Calculated properties

Compound & Space group & Case & Functional & Remark & Result & observed \\
\hline
ordered ZnS0.5Te0.5 & P3m1, no. 156 & - & SevenNet-0 (machine-learned potential) & - & mean atomic volume 25 Å^3/atom & - \\
CdZnP2S6 & C2, no. 5 & neutral P vacancy defect, 30 atoms/cell & PBE+D3(BJ) & - & average outward breathing displacement of the defect's nearest neighbours -0.384 Å; maximum host-atom displacement 1.678 Å & - \\
A15 Nb3Sn & Pm-3n, no. 223 & - & DFT-PBE & doubtful & DOS near E_F (about ±0.4 eV) 1.079 states/eV per atom & - \\
RbScO2 & P63/mmc, no. 194 & (11-20) surface plane, film thickness 6.6 Å & DFT-PBE & - & ionization energy 3.3 eV & - \\
ullmannite-type PdSbSe & - & - & DFT-PBEsol & - & cell length a 6.313 Å; crystal density 8.110 g/cm3; average nearest-neighbor distance 2.614 Å; minimum interatomic distance 2.597 Å & a = 6.318 Å (diffraction), density = 8.09 g/cm³ (milotaite, calculated from X-ray cell) \\
TiN & - & (110) surface plane, film thickness 4.5 Å & DFT-PBEsol & - & WF 3.3 eV & TiN (Fm-3m): work function = 3.75 eV \\
ordered Ga0.2Al0.8P & Cm, no. 8 & Ge on the Al site (site 1 of 2), 1 out of 12 & DFT-PBE & - & ΔE_sub 2.1 eV & - \\
SiGe & Iba2 & (100) surface, 13.5 Å film, hydrogen-capped & DFT (LDA) & doubtful: it includes the strain energy of another functional's geometry & surface energy referenced to the bulk and molecular H2 0.152 J/m² & - \\
Te & Cmmm, no. 65 & (100) surface plane, film thickness 9.0 Å & DFT-PBEsol & - & surface energy per unit area 0.4 J/m² & - \\
TaSiC2 & P63mc, no. 186 & In on the Si site, 1 out of 8 & DFT-PBE & - & DOS near E_F (about ±0.4 eV) 0.316 states/eV per atom & - \\
PtAu & P-6m2, no. 187 & (11-20) surface plane, film thickness 5.6 Å & DFT-PBEsol & - & DOS near E_F (about ±0.2 eV) 0.923 states/eV per atom & - \\
BaCu2As2 & I4/mmm, no. 139 & Pd on the Cu site, 1 out of 10 & DFT-PBEsol & - & DOS near E_F (about ±0.4 eV) 0.438 states/eV per atom & - \\
TiPdGe & P-62m, no. 189 & (10-10) surface plane, film thickness 9.6 Å & PET-MAD-S 1.6 (machine-learned potential) & - & surface energy per unit area 1.9 J/m² & - \\
ZrV2CN2 & P3m1 & (11-20) surface, 4.5 Å film & DFT-PBEsol & - & surface energy per unit area 2.6 J/m² & - \\
CoAuAs2S2 & P21, no. 4 & - & MACE-MPA-0 (machine-learned potential) & without LO-TO splitting & top zone-centre optical mode 327 cm⁻¹ & - \\
IrRhZnGe & F-43m & (110) surface, 4.3 Å film & PET-OMat-S (machine-learned potential) & - & surface energy per unit area 1.2 J/m² & - \\
BiSb3S3Te3 & Cm, no. 8 & neutral Te vacancy defect (next to 3 Sb), 30-atom supercell, referenced to the pure elements & DFT (LDA) & doubtful: it includes the strain energy of another functional's geometry & E_f 1.4 eV & - \\
ScAlO3 & R3c & (11-20) surface, 7.6 Å film & vdW-DF-C09 & - & computed E_gap 3.7 eV & - \\
half-Heusler NiMnSb & - & Cu on the Ni site, 25% Cu substitution & LDA (VWN) & - & DOS near E_F (about ±0.4 eV) 0.370 states/eV per atom; total magnetization of the cell 16.84 μ_B; maximum local spin moment 3.650 μ_B & - \\
InB2N3 & R-3c, no. 167 & - & rev-vdW-DF2 & - & cell length a 4.903 Å; length of lattice vector c 19.17 Å; crystal density 4.456 g/cm3; average nearest-neighbor distance 1.568 Å; mean layer spacing 3.195 Å & - \\
ordered Ge0.5Si0.5O2 & P-421m, no. 113 & - & PBEsol+D3 & - & computed minimum vertical band gap 2.958 eV & - \\
Ta3Mo3Al2C4 & P3m1, no. 156 & - & MACE-MPA-0 (machine-learned potential) & - & ΔE_f -0.4 eV atom⁻¹ & - \\
LiFe2ZnAs2 & Pmma & - & MACE-MPA-0 (machine-learned potential) & - & ΔE_f -0.3 eV atom⁻¹ & - \\
PtAg & P-6m2 & Ni substituting for Pt, 12.5% Ni & DFT-PBE & - & cell length a 2.793 Å; length of lattice vector c 4.798 Å; mean dopant–neighbour distance over the 12 closest atoms 2.816 Å; ΔV_atom/V_atom -1.596 % & - \\